Calculations on orthorhombic NbNiPt (space group #40) (non-spin-polarized) with r2SCAN meta-GGA yield a K0 of 232 GPa.

Calculations on trigonal Ba3Al2Si4 (space group #164) with r2SCAN meta-GGA yield a K0 of 52 GPa.

Calculations on orthorhombic K2SrCdBi2 (space group #26) with r2SCAN+rVV10 yield a K0 of 24 GPa.

Calculations on Cs6RbTlO4 (space group P3m1) with r2SCAN+rVV10 yield a K0 of 14 GPa.

With r2SCAN meta-GGA, we obtain for Pr4Al3Si5 (space group Pmm2) a K0 of 86 GPa.

With r2SCAN+rVV10, we obtain for trigonal CaMn2Sb2 (space group #164) a K0 of 48 GPa. In experiments on it, the bulk modulus is 42 GPa (single crystal, single-crystal XRD in a diamond anvil cell below 5.4 GPa).

Calculations on monoclinic LiMo2O4 (space group #12) with r2SCAN+rVV10 yield a K0 of 130 GPa.

With r2SCAN meta-GGA, we obtain for TaTc (space group Pm-3m) a K0 of 274 GPa.

Calculations on ScMgTl (space group Cmmm) with r2SCAN meta-GGA yield a K0 of 59 GPa.

Calculations on half-Heusler MgCuBi (space group F-43m) with DFT (PBE) yield a K0 of 57 GPa.

Calculations on rhombohedral Zn2Mo3O8 (space group #160) (non-spin-polarized) with r2SCAN meta-GGA yield a K0 of 153 GPa.

With r2SCAN meta-GGA, we obtain for rhombohedral Pa3Co2 (space group #148) a K0 of 128 GPa.

Calculations on monoclinic AlBO3 (space group #14) with r2SCAN meta-GGA yield a K0 of 101 GPa. When AlBO3 (R-3c) is measured, the bulk modulus is 207.2 GPa (synchrotron powder XRD in a diamond anvil cell at room temperature).

Calculations on tetragonal PaSc (space group #141) (non-spin-polarized) with r2SCAN meta-GGA yield a K0 of 70 GPa.

With r2SCAN+rVV10, we obtain for KAgO2 (space group Imma) a K0 of 76 GPa.

Calculations on CsSrBr3 (space group Pnma) with r2SCAN+rVV10 yield a K0 of 19 GPa.

Calculations on HfCrSi (space group Pnma) (no spin) with r2SCAN meta-GGA yield a K0 of 188 GPa.

Calculations on hexagonal Ti2InC (space group #194) with r2SCAN+rVV10 yield a K0 of 142 GPa. Measurements on Ti2InC (P63/mmc) find a bulk modulus of 148 GPa (211 MAX phase, hexagonal, powder, 300 K, high-pressure synchrotron XRD in DAC).

With DFT (PBE), we obtain for ZrNb3O6 (space group R-3) a K0 of 134 GPa.

With r2SCAN meta-GGA, we obtain for CrRu (space group Cmcm) a K0 of 193 GPa.

Calculations on tetragonal CoBe3 (space group #139) with r2SCAN meta-GGA yield a K0 of 156 GPa.

Calculations on hexagonal LuTa2B6 (space group #191) with r2SCAN meta-GGA yield a K0 of 271 GPa.

With r2SCAN meta-GGA, we obtain for MnRhAs (space group P-62m) a K0 of 147 GPa. Experimentally, MnRhAs (P-62m) has a bulk modulus of 117.2 GPa (high-pressure X-ray diffraction).

With r2SCAN+rVV10, we obtain for RbScS2 (space group R-3m) a K0 of 55 GPa.

Calculations on tetragonal ZrF4 (space group #141) (non-spin-polarized) with r2SCAN meta-GGA yield a K0 of 89 GPa.

Calculations on rhombohedral Y2Ir5B2 (space group #166) with DFT (PBE) yield a K0 of 216 GPa.

Calculations on monoclinic Mn3FeO7(OH) (space group #8) with r2SCAN meta-GGA yield a K0 of 204 GPa.

With r2SCAN meta-GGA, we obtain for hexagonal ScIrAl (space group #189) a K0 of 147 GPa.

Calculations on T2-V5SiB2 with DFT (PBE) yield a K0 of 224 GPa.

With r2SCAN meta-GGA, we obtain for trigonal TiFeBe4 (space group #164) a K0 of 132 GPa.

With r2SCAN meta-GGA, we obtain for cubic Ag2ZrIn (space group #225) a K0 of 115 GPa.

With DFT (PBE), we obtain for orthorhombic Pt4CuAl3 (space group #65) a K0 of 193 GPa.